crystal & symmetry & functional & result & expt. \\
\hline
CaRuO$_{3}$ (calcium ruthenium trioxide) & P6$_{3}$22, No. 182 & PBEsol+U & elastic constant (C44) 33.8 GPa; elastic constant (C55) 42.2 GPa; elastic constant (C66) 53.1 GPa & - \\
Ag$_{2}$CuPS$_{4}$ & I$\bar{4}$, No. 82 & DFT-r2SCAN & elastic constant (C11) 89.6 GPa; elastic constant (C12) 63.5 GPa; elastic constant (C13) 59.3 GPa; elastic constant (C33) 77.1 GPa; elastic constant (C44) 8.7 GPa; elastic constant (C66) 24.3 GPa & - \\
K3WO(SH)S3 & Pmn21 & r²SCAN+rVV10 and r²SCAN & elastic constant (C44) 10.7 GPa; elastic constant (C55) 13.4 GPa; elastic constant (C66) 11.6 GPa & - \\
C40 chromium disilicide & P6$_{2}$22, No. 180 & DFT-r2SCAN & elastic constant (C11) 453 GPa; elastic constant (C12) 71.6 GPa; elastic constant (C13) 112 GPa; elastic constant (C33) 455 GPa; elastic constant (C44) 169 GPa & C11 = 372.2 GPa (single crystal), C12 = 45.3 GPa (single crystal), C13 = 82.6 GPa (single crystal), C33 = 385.2 GPa (single crystal), C44 = 149.1 GPa (single crystal) \\
Mg$_{2}$CdO$_{3}$ & Cc, No. 9 & DFT-r2SCAN & elastic constant (C44) 33.8 GPa; elastic constant (C55) 31.4 GPa; elastic constant (C66) 48.1 GPa; elastic constant (C15) 24.1 GPa; elastic constant (C25) -19.7 GPa; elastic constant (C35) 0.5 GPa & - \\
Ag$_{3}$PdF$_{7}$ & Cm, No. 8 & DFT-r2SCAN & elastic constant (C44) 12.8 GPa; elastic constant (C55) 19.3 GPa; elastic constant (C66) 16.1 GPa; elastic constant (C15) 15.4 GPa; elastic constant (C25) -4.8 GPa; elastic constant (C35) 4.1 GPa & - \\
monoclinic cadmium dihydroxide & - & DFT-r2SCAN & elastic constant (C46) 0.7 GPa & - \\
MgPt$_{3}$(SO$_{4}$)$_{6}$ & R3, No. 146 & r²SCAN and HSE06 & elastic constant (C11) 91.5 GPa; elastic constant (C12) 30.0 GPa; elastic constant (C13) 36.3 GPa; elastic constant (C33) 69.4 GPa; elastic constant (C44) 38.7 GPa; elastic constant (C14) -2.8 GPa & - \\
Ba$_{4}$PdP$_{2}$ & I$\bar{4}$2d, No. 122 & r²SCAN+rVV10 and r²SCAN & elastic constant (C11) 72.5 GPa; elastic constant (C12) 16.2 GPa; elastic constant (C13) 15.8 GPa; elastic constant (C33) 66.6 GPa; elastic constant (C44) 15.6 GPa; elastic constant (C66) 13.8 GPa & - \\
SrMgH$_{4}$ & Cmc2$_{1}$, No. 36 & DFT-r2SCAN & elastic constant (C11) 98.6 GPa; elastic constant (C12) 18.7 GPa; elastic constant (C13) 39.4 GPa; elastic constant (C22) 63.5 GPa; elastic constant (C23) 20.0 GPa; elastic constant (C33) 60.7 GPa & - \\
AgCuCr$_{2}$O$_{4}$ & P$\bar{6}$m2, No. 187 & r²SCAN+U and HSE06 & elastic constant (C11) 245 GPa; elastic constant (C12) 81.7 GPa; elastic constant (C13) 118 GPa; elastic constant (C33) 454 GPa; elastic constant (C44) 20.1 GPa & - \\
half-Heusler HfRhBi & - & DFT-r2SCAN & elastic constant (C11) 216 GPa; elastic constant (C12) 101 GPa; elastic constant (C44) 56.4 GPa & - \\
In$_{2}$S$_{3}$ (indium sulphide) & Cmc2$_{1}$, No. 36 & r²SCAN+rVV10 and r²SCAN & elastic constant (C11) 97.7 GPa; elastic constant (C12) 24.8 GPa; elastic constant (C13) 39.4 GPa; elastic constant (C22) 41.0 GPa; elastic constant (C23) 12.9 GPa; elastic constant (C33) 123 GPa & - \\
CrGeMoO6 & P42nm & r²SCAN+U and HSE06 & elastic constant (C11) 334 GPa; elastic constant (C12) 212 GPa; elastic constant (C13) 175 GPa; elastic constant (C33) 469 GPa; elastic constant (C44) 140 GPa; elastic constant (C66) 239 GPa & - \\
Bi$_{2}$GeO$_{5}$ & Cm, No. 8 & DFT-r2SCAN & elastic constant (C44) 8.9 GPa; elastic constant (C55) 25.1 GPa; elastic constant (C66) 42.3 GPa; elastic constant (C15) -21.8 GPa; elastic constant (C25) -2.4 GPa; elastic constant (C35) -20.6 GPa & - \\
TlNO$_{2}$ (thallous nitrite) & P3$_{1}$21, No. 152 & DFT-r2SCAN & elastic constant (C11) 40.3 GPa; elastic constant (C12) 19.5 GPa; elastic constant (C13) 18.9 GPa; elastic constant (C33) 42.5 GPa; elastic constant (C44) 8.8 GPa; elastic constant (C14) 0.0 GPa & - \\
CaMg$_{2}$Al$_{2}$N$_{4}$ & Cm, No. 8 & DFT-r2SCAN & elastic constant (C44) 77.2 GPa; elastic constant (C55) 104 GPa; elastic constant (C66) 76.0 GPa; elastic constant (C15) 15.3 GPa; elastic constant (C25) -16.9 GPa; elastic constant (C35) -24.0 GPa & - \\
K$_{2}$ReH$_{9}$ (potassium enneahydridorhenate) & P$\bar{6}$2m, No. 189 & DFT-r2SCAN & elastic constant (C11) 33.3 GPa; elastic constant (C12) 15.8 GPa; elastic constant (C13) 12.1 GPa; elastic constant (C33) 30.4 GPa; elastic constant (C44) 9.8 GPa & - \\
InSbSe & Cm, No. 8 & r²SCAN+rVV10 and r²SCAN & elastic constant (C46) -4.2 GPa & - \\
CuAlCl$_{4}$ (cuprous aluminum chloride) & Pna2$_{1}$, No. 33 & r²SCAN+rVV10 and r²SCAN & elastic constant (C44) 8.8 GPa; elastic constant (C55) 7.3 GPa; elastic constant (C66) 10.0 GPa & - \\
SrCoAsO$_{6}$ & P312, No. 149 & r²SCAN+U and HSE06 & elastic constant (C11) 250 GPa; elastic constant (C12) 105 GPa; elastic constant (C13) 62.0 GPa; elastic constant (C33) 143 GPa; elastic constant (C44) 44.7 GPa; elastic constant (C15) 22.6 GPa & - \\
CsIO$_{3}$ (caesium iodate) & R3m, No. 160 & DFT-r2SCAN & elastic constant (C11) 46.2 GPa; elastic constant (C12) 15.0 GPa; elastic constant (C13) 12.3 GPa; elastic constant (C33) 37.3 GPa; elastic constant (C44) 14.0 GPa; elastic constant (C14) -3.8 GPa & - \\
NiCr$_{2}$TiO$_{6}$ & R3, No. 146 & r²SCAN+U and HSE06 & elastic constant (C15) 4.5 GPa & - \\
Y$_{2}$MgSnO$_{6}$ & R3, No. 146 & DFT-r2SCAN & elastic constant (C11) 274 GPa; elastic constant (C12) 132 GPa; elastic constant (C13) 73.1 GPa; elastic constant (C33) 158 GPa; elastic constant (C44) 70.5 GPa; elastic constant (C14) 6.4 GPa & - \\